{"compound": "AsS", "space_group": "P63/mmc", "lab value": "AsS (α, realgar, P21/c): formation enthalpy -31.8 kJ/mol, or -0.165 eV/atom (298.15 K)", "method": "r2SCAN meta-GGA", "remark": "doubtful: it includes the strain energy of another functional's geometry", "formation energy per atom [eV per atom]": 0.37}
{"compound": "rhombohedral FeO₃Ti", "space_group": "R3̄c, #167", "lab value": "FeO3Ti (R-3): ordered moment 4 μB (for Fe, approximate, neutron diffraction)", "method": "AM05", "remark": "not the ground state", "density of electronic states g(E) within roughly 0.2 eV on either side of the Fermi level [states/eV per atom]": 0.676, "spin polarisation near the Fermi level [%]": -94.74, "maximum spin magnetic moment on a single atom [μ_B]": 3.570}
{"compound": "hexagonal LiMg₇", "space_group": "P6̄m2, #187", "method": "vdW-DF2", "density of electronic states g(E) within roughly 0.2 eV on either side of the Fermi level [states/eV per atom]": 0.397}
{"compound": "monoclinic Ba₂OS", "space_group": "C2/m, #12", "system": "P2/m order with 25% unlike pairs", "method": "HSE06 hybrid DFT", "density [g cm⁻³]": 5.201, "⟨d_NN⟩ [angstrom]": 2.895}
{"compound": "orthorhombic C₅H₇I₂N₅", "space_group": "Pnma, #62", "method": "rVV10", "average electron effective mass [m_0]": 2.68}
{"compound": "hexagonal C₂GaMo₃", "space_group": "P6₃/mmc, #194", "system": "on the lattice of V3GaC2", "method": "r2SCAN meta-GGA", "⟨d_NN⟩ [angstrom]": 2.145, "average distance from the Mo site to its first coordination shell [angstrom]": 2.076}
{"compound": "rhombohedral Li₆O₆U", "space_group": "R3̄m, #166", "system": "+1% uniaxial strain along [1-100]", "method": "BEEF-vdW", "E_strain [meV atom⁻¹]": 0.449, "uniaxial stress (+ tensile, − compressive) [GPa]": 1.005}
{"compound": "CuGaO2", "space_group": "Pna21", "system": "-1.6% uniaxial strain along [001]", "method": "CAM-B3LYP", "absorption edge at α = 10 μm⁻¹ [eV]": 4.590, "reflectivity R(λ = 589 nm) [%]": 9.558, "refractive index at a wavelength of 589 nm": 1.895, "k at 589 nm": 0.000, "refractive index at a wavelength of 193 nm": 2.062, "k at 193 nm": 0.447}
{"compound": "Ba2LuRuO6", "space_group": "P4/mmm", "lab value": "Ba2LuRuO6 (Fm-3m): volume 14.15 Å³/atom (diffraction)", "method": "r2SCAN meta-GGA", "cell volume per atom [Å³/atom]": 14.5}
{"compound": "monoclinic C₆H₆S₆", "space_group": "P2₁/c, #14", "method": "HSE06+D3", "theoretical electronic band gap [eV]": 3.55}
{"compound": "orthorhombic Au₃La₄Zn", "space_group": "Pmm2, #25", "method": "HSE06 hybrid DFT", "density of electronic states g(E) within roughly 0.2 eV on either side of the Fermi level [states/eV per atom]": 0.654}
{"compound": "tetragonal CdNi₆Ta", "space_group": "P4/mmm, #123", "system": "-3% biaxial strain in the (001) plane", "method": "DFT (PBEsol)", "density of electronic states g(E) within roughly 0.2 eV on either side of the Fermi level [states/eV per atom]": 0.709, "E_strain [meV atom⁻¹]": 19.53, "direction-averaged in-plane stress σ_ip (positive for tension) [GPa]": -9.033}
{"compound": "rhombohedral CoHf₄Ir₂", "space_group": "R3̄m, #166", "method": "r2SCAN meta-GGA", "net magnetic moment μ [μB/atom]": 0.16}
{"compound": "α-O₄SrU", "method": "r2SCAN meta-GGA", "min. optical phonon freq. at Γ (imag. as negative) [1/cm]": 125.8, "average high-frequency dielectric constant": 5.628, "orientationally averaged refractive index in the long-wavelength limit": 2.372, "extraordinary minus ordinary refractive index": -0.370}
{"compound": "rhombohedral CuScSe₂", "space_group": "R3̄m, #166", "method": "vdW-DF-cx", "bulk modulus K [GPa]": 56}
{"compound": "orthorhombic AsBa₄I₅", "space_group": "Immm, #71", "method": "MACE-MPA-0 (machine-learned potential)", "remark": "without LO-TO splitting", "top zone-centre optical mode [1/cm]": 114}
{"compound": "rhombohedral CsHgN₃O₆", "space_group": "R3, #146", "method": "MACE-MPA-0 (machine-learned potential)", "formation energy per atom [eV per atom]": -0.68}
{"compound": "monoclinic Ca₂MnS₃", "space_group": "C2/m, #12", "system": "at 4 GPa", "method": "DFT (PBEsol)", "a-axis lattice constant [angstrom]": 6.597, "lattice constant b [angstrom]": 3.790, "cell parameter along the c axis [angstrom]": 9.184, "density [g cm⁻³]": 3.345, "⟨d_NN⟩ [angstrom]": 2.642, "shortest Ca–neighbor distance in the first coordination shell [angstrom]": 2.734}
{"compound": "orthorhombic La₃NbO₇", "space_group": "Pnma, #62", "system": "+2.4% biaxial strain in the (100) plane, other dimensions held", "lab value": "unstrained La3NbO7 (phase not stated): band gap 3.9 eV (powder)", "method": "GW (G0W0@r2SCAN)", "theoretical electronic band gap [eV]": 4.79}
{"compound": "tetragonal Ba₂GaOSr", "space_group": "P4/mmm, #123", "method": "DFT-LDA", "bulk modulus K [GPa]": 45}
{"compound": "tetragonal CoGa₄La₂Ru₃", "space_group": "P4̄m2, #115", "method": "HSE06 hybrid DFT", "density of electronic states g(E) within roughly 0.2 eV on either side of the Fermi level [states/eV per atom]": 0.369}
{"compound": "Pb3CdS2Se2", "space_group": "R3m", "system": "-1.5% biaxial strain in the (11-20) plane", "method": "evGW0@r2SCAN", "theoretical minimum direct energy gap [eV]": 0.942}
{"compound": "tetragonal Al₄LuNb₂", "space_group": "I4/mmm, #139", "method": "optB88-vdW", "remark": "without LO-TO splitting", "top zone-centre optical mode [1/cm]": 383}
{"compound": "Rb2K2AgAuAs2", "space_group": "Pm", "system": "on the lattice of Rb2K2AgAuP2", "method": "WC", "theoretical electronic band gap [eV]": 1.05}